CoMnP in P-62m, #189 (+0.75% uniaxial strain along [1-100]) was studied in MACE-MPA-0 (machine-learned potential), where its mean atomic volume equals 11.3 Å3/atom. Measurements on unstrained CoMnP (Pnma) find a volume of 11.68 Å³/atom (diffraction).
Within PET-MAD-S 1.6 (machine-learned potential), HfTa2NbC4 in R3m, #160 is found to have a mean atomic volume of 11.4 Å3/atom.
Pd5PtGe3 in Amm2, #38 (+3% biaxial strain in the (001) plane) was studied in PBEsol, where its mean atomic volume equals 15.1 Å3/atom.
Within LDA, Mg2Zn3O5 in R3m, #160 (at 3 GPa) is found to have a mean atomic volume of 11.3 Å3/atom.
SnPbS2 in P4/nmm, #129 was studied in LDA, where its mean atomic volume equals 23.8 Å3/atom.
CsKCr2F8 in P4/nmm, #129 was studied in PBE+U, where its mean atomic volume equals 16.1 Å3/atom.
Rh3Si2 in P-3m1, #164 (-1% biaxial strain in the (0001) plane) was studied in r2SCAN, where its mean atomic volume equals 13.7 Å3/atom.
Within PBE, SnZnO2 in C2/m, #12 is found to have a mean atomic volume of 13.9 Å3/atom.
Within PET-MAD-S 1.6+D3(BJ) (machine-learned potential), antimony(III) telluride in R-3m, #166 is found to have a mean atomic volume of 32.9 Å3/atom. Experimentally, it has a volume of 31.97 Å³/atom (302 K, diffraction).
Within PBE, ZrVW in Imma, #74 (-1% biaxial strain in the (001) plane) is found to have a mean atomic volume of 17.5 Å3/atom.
Within BLYP, tribromoborane in P63/m, #176 (remark: doubtful: it relaxed to a cell whose proportions differ from the given one's by over 8%) is found to have a mean atomic volume of 40.2 Å3/atom. When it is measured, the volume is 30.65 Å³/atom (diffraction).
InP in P4/mmm was studied in r2SCAN, where its mean atomic volume equals 21.6 Å3/atom. In experiments on InP (F-43m), the volume is 25.03 Å³/atom (diffraction).
Within LDA, CdHgTe2 in P3m1 (-2% biaxial strain in the (0001) plane) is found to have a mean atomic volume of 33.0 Å3/atom.
Within PBE+U, olivine lithium nickel phosphate is found to have a mean atomic volume of 10.1 Å3/atom. Measurements on LiNiPO4 (Pnma) find a volume of 9.81 Å³/atom (diffraction).
Pb6CdZnSe8 in P2/m, #10 (-3% biaxial strain in the (001) plane) was studied in PET-OMAD-S (machine-learned potential), where its mean atomic volume equals 25.4 Å3/atom.
Mg3ZnTe4 in Pm-3m was studied in PBE, where its mean atomic volume equals 26.1 Å3/atom.
antiperovskite Sc3BIn was studied in MS2, where its mean atomic volume equals 20.6 Å3/atom. As measured, Sc3BIn (Pm-3m) has a volume of 18.96 Å³/atom (diffraction).
TiVO4 in P21/c (-1.5% biaxial strain in the (001) plane) was studied in PBEsol, where its mean atomic volume equals 9.8 Å3/atom.
Within PET-OMAD-S (machine-learned potential), NbW2Si6 in C222 is found to have a mean atomic volume of 13.6 Å3/atom.
Within PBEsol, InGaNSb in Pmm2 is found to have a mean atomic volume of 20.7 Å3/atom.
TaP in I41md was studied in PBE, where its mean atomic volume equals 15.9 Å3/atom.
Within PBE, Ti7Nb2 in P-6m2, #187 (+0.8% uniaxial strain along [0001]) is found to have a mean atomic volume of 17.4 Å3/atom.
Within PET-OMat-S (machine-learned potential), Y3Hf3CoHg2 in Amm2 is found to have a mean atomic volume of 23.7 Å3/atom.
Within PBE, ZnCdO2 in P4/mmm is found to have a mean atomic volume of 12.2 Å3/atom.